{"compound": "RuO2 (ruthenium(IV) oxide)", "space_group": "P4_2/mnm, #136", "expt.": "volume 10.46 Å³/atom (diffraction)", "method": "rVV10", "volume [Å³/atom]": 11}
{"compound": "wurtzstannite copper cadmium germanium sulfide", "expt.": "volume 19.85 Å³/atom (diffraction)", "method": "PBEsol", "volume [Å³/atom]": 19}